DFT results

* Ag2GeMgS4 in No. 5: HSE06 hybrid DFT theoretical electronic band gap 2.4 eV
* titanium tin sulfide (TiSnS4) in No. 164, (0001) plane strained biaxially by +1.6%: HSE06 hybrid DFT theoretical electronic band gap 1.0 eV
* ZrWO5 in Pm, -1.5% biaxial strain in the (100) plane: HSE06@PBE theoretical electronic band gap 2.9 eV
* indium aluminum nitride (InAlN2) in No. 187: PBEsol+SOC theoretical electronic band gap 0.8 eV [expt.: Al0.5In0.5N (alloy, wurtzite, P63mc): optical gap = 2.56 eV (film, sputtered on sapphire, degenerate n-type 10^20-10^21 cm-3, Burstein-Moss shifted)]
* intermetallic AgAu2 in No. 71, (001) plane strained biaxially by -3%: DFT-LDA theoretical electronic band gap 0.0 eV
* manganese chloride (MnCl2) in No. 164: rev-vdW-DF2 (remark: not the ground state) theoretical electronic band gap 1.5 eV
* orthorhombic GeSe: rev-vdW-DF2 theoretical electronic band gap 0.7 eV [expt.: band gap = 1.0 eV (single crystal, optical absorption)]
* InScNP in P3m1, +2.25% biaxial strain in the (0001) plane, other dimensions held: GW (G0W0 from PBE) theoretical electronic band gap 1.9 eV
* tungsten molybdenum selenide (WMoSe4), nanosheet, isotropic in-plane strain of +2%: HSE06@PBE theoretical electronic band gap 1.7 eV
* barium magnesium selenide (BaMgSe2) in No. 166, under an applied pressure of 6 GPa: DFT-LDA theoretical electronic band gap 1.4 eV
* NbO6Pb2Sb in No. 38: PBE0@PBE theoretical electronic band gap 1.8 eV
* HfSe2 in P21/c: HSE06 hybrid DFT theoretical electronic band gap 1.2 eV [expt.: HfSe2 (P-3m1): band gap = 1.31 eV (20 K, transmittance and thermoreflectance)]
* C2SiZr in No. 186, (0001) plane strained biaxially by +1%: HSE06 hybrid DFT theoretical electronic band gap 1.6 eV
* InLi3O2 in Cmme: DFT (PBEsol) theoretical electronic band gap 0.0 eV
* intermetallic RhAl3 in No. 187: revPBE theoretical electronic band gap 0.0 eV
* CuPt-ordered AsGa2Sb, (11-20) plane strained biaxially by +1.6%: DFT (PBEsol) theoretical electronic band gap 0.0 eV [expt.: unstrained GaAs0.5Sb0.5 (alloy, F-43m): band gap = 0.81 eV]